Crystal  Space group  System  Method  Remark  Volume [Å³/atom]  experiment
monoclinic AuGeAs2  C2/m, monoclinic  at 5 GPa  PBEsol  -  18  -
Pt2CuAl  I4/mmm  -  PBEsol  -  14  -
Bi2S2Te  Cm  -  PET-OMAD-S+D3(BJ) (machine-learned potential)  -  26  -
Cu2CdGeSe2Te2  Fmm2  -  optPBE-vdW  -  27  -
trigonal stannous selenide  P3m1, trigonal  -2.4% biaxial strain in the (0001) plane  r²SCAN+rVV10  -  30  unstrained SnSe (Fm-3m): volume 27.27 Å³/atom (diffraction)
orthorhombic ruthenium copper oxide RuCuO3  Pmmm, orthorhombic  -  BEEF-vdW  -  12  -
orthorhombic intermetallic MnCo  Pmma, orthorhombic  +0.5% biaxial strain in the (001) plane  HSEsol  -  10  -
tetragonal intermetallic NiIn2  I4/mcm, tetragonal  -  r2SCAN  -  19  -
2H-tungsten(IV) selenide  P6_3/mmc, hexagonal  at 3 GPa  r²SCAN+rVV10  -  20  WSe2 (P63/mmc) at ambient pressure: volume 20.15 Å³/atom (diffraction)
tetragonal intermetallic WCo3Al2  P4/mmm, tetragonal  +0.75% biaxial strain in the (001) plane  EAM (force field)  doubtful: it relaxed to a cell whose proportions differ from the given one's by over 8%  14  -
orthorhombic InZnNO  Pmc2_1, orthorhombic  -  r2SCAN  -  14  -
orthorhombic Al6As5Sb  C222, orthorhombic  at 2 GPa  PBEsol  -  23  -
tetragonal yttrium manganese silicide YMnSi  P4/nmm, tetragonal  -  SevenNet-l3i5 (machine-learned potential)  -  18  -
orthorhombic ruthenium platinum oxide RuPtO4  Cmmm, orthorhombic  -  r2SCAN  -  11  -
trigonal ordered In0.5Ga0.5As0.75Sb0.25  P3m1, trigonal  at 1 GPa  optB88-vdW  -  28  -
tetragonal silver indium disulfide  -  -  PET-OMat-S (machine-learned potential)  -  25  volume 24.16 Å³/atom (diffraction)
monoclinic Hf2GeS4Se2  Cm, monoclinic  -1.5% uniaxial strain along [010]  SevenNet-0+D3(BJ) (machine-learned potential)  -  22  -
orthorhombic intermetallic TaTiZn4  Pmmm, orthorhombic  -  PBEsol  -  15  -
trigonal AlAsGeSe  P3m1, trigonal  -  r²SCAN+D3(BJ)  -  25  -
Zr2Ti2PbP  I4mm  -  r2SCAN  -  19  -
CdGa4Sb4Se  R3m  -  r2SCAN  -  29  -
Sr2Ni2Si5Ge  Amm2  at 2 GPa  r2SCAN  -  17  -
orthorhombic barium silver germanide BaAgGe3  Fmm2, orthorhombic  -  r²SCAN+SOC  -  23  -
trigonal indium bismuth selenide In2Bi2Se5  P-3m1, trigonal  -4.5% biaxial strain in the (0001) plane  rVV10  -  27  -
rhombohedral ordered NaSn0.5Ge0.5Br3  R3, rhombohedral  -  HISS  doubtful: the cell's symmetry or starting geometry may have kept it from a lower structure  31  -
tetragonal strontium hafnium platinum arsenide SrHfPtAs2  I-4m2, tetragonal  -  vdW-DF2  -  25  -
tetragonal aluminum monophosphide  P4_2/mnm, tetragonal  +0.5% biaxial strain in the (100) plane  r2SCAN  -  22  -
monoclinic intermetallic MnFePt4Ni4  P2/m, monoclinic  -  r2SCAN  not the ground state  13  -
trigonal CdPb2Se2Te  P-3m1, trigonal  -  PET-MAD-S 1.6 (machine-learned potential)  -  29  -
L-Mg2NF  -  +1% biaxial strain in the (110) plane  PBEsol  -  11  unstrained Mg2NF (I41/amd): volume 11.00 Å³/atom (diffraction)
tetragonal manganese monotelluride  I-4m2, tetragonal  -  LAK  -  33  MnTe (P63/mmc): volume 25.08 Å³/atom (diffraction)
monoclinic ordered TaGe0.75Sn0.25  Pm, monoclinic  -  PET-OMat-S (machine-learned potential)  -  19  -